Calculated properties

* Ca2CdSnCl8 [P4mm]: HSE06@PBE calculated band gap 2.99 eV
* Bi2SbTe3 [P3m1]: PBEsol+D3 calculated band gap 0.00 eV
* Ta2CuAl [Pmmm]: DFT-PBEsol volume 15.5 Å³ per atom
* NiAs-type chromium arsenide: DFT-PBEsol volume 15.3 Å³ per atom; vs experiment: CrAs (Pnma): volume 15.57 Å³/atom (diffraction)
* BaSrZrSnO6 [F-43m], +3% uniaxial strain along [001], other dimensions held: HSE06@PBE calculated band gap 5.79 eV
* AuAgHg2 [Pmm2], -2.25% equibiaxial strain in (001), other strain components zero: DFT-PBEsol (remark: doubtful) energy relative to the unstrained cell 15.34 meV/atom
* Ba2HfTiSe6 [P-3m1], ε_[0001] = +3%, uniaxial: DFT-PBE density of states within about 0.2 eV of the Fermi level 0.249 states/eV per atom
* Hg6Se5Te [P3m1]: DFT-PBE elastic constant C44 11.12 GPa, Poisson's ratio (Hill average) 0.355, longitudinal speed of sound in a polycrystal 2.765 km/s, transverse speed of sound in a polycrystal 1.311 km/s, elastic Debye temperature 138.8 K